According to HSEsol, lithiophilite (MnLiPO4) has an ε_∞ of 2.84.
At the DFT (r2SCAN) level, MoVO5 [P4/n, No. 85] shows a cell parameter a of 6.649 Å and a cell parameter along the c axis of 4.317 Å. Experimentally, it has a = 6.608 Å.
At the PBE0 level, Na2SO3 [P-3, No. 147] shows a computed energy band gap of 7.22 eV.
At the revPBE+D3 level, monoclinic CrCl3 (remark: D3 may have made this false; in its own antiferromagnetic order) shows a magnetic moment per atom of 0.00 μB/atom. In experiments on CrCl3 (rhombohedral low-temperature phase, R-3), the saturation moment per atom is 0.75 μB (in a saturating field, 2 K, magnetization).
According to r2SCAN+D3, Ga5Y3O12 [Ia-3d, No. 230] has a speed of sound for longitudinal waves of 7.18 km s⁻¹, a transverse sound speed c_T of 3.95 km s⁻¹ and a θ_D of 581 K. In the lab, it shows a Debye temperature of 585 K (garnet, from elastic constants).
At the BLYP level, Lu2O3 [Ia-3, No. 206] shows an average volume per atom of 14.6 Å3/atom. In experiments on it, the volume is 14.04 Å³/atom (diffraction).
According to PBE+D3, CaTa4O11 [P6322] has a computed direct band gap of 3.71 eV. In experiments on it, the band gap is 4.5 eV (optical transmission).
At the B3LYP level, rock-salt AgBr [Fm-3m] shows a computed direct band gap of 3.73 eV. In experiments on AgBr (phase not stated), the smallest direct gap is 4.44 eV (4.2 K, exciton peak plus binding energy, optical absorption).